SmCo9Si4 (I4/mcm): calculated and measured properties

Lattice constant a: experiment: 7.777 Å (polycrystal, 295 K, powder X-ray diffraction); 7.786 Å (diffraction) | calculated: GGA-PBE 7.718 Å
Volume: experiment: 12.45 Å³/atom (diffraction) | calculated: r²SCAN 12.15 Å³/atom; GGA-PBE 12.18 Å³/atom
Lattice constant c: experiment: 11.505 Å (diffraction); 11.503 Å (polycrystal, 295 K, powder X-ray diffraction) | calculated: GGA-PBE 11.45 Å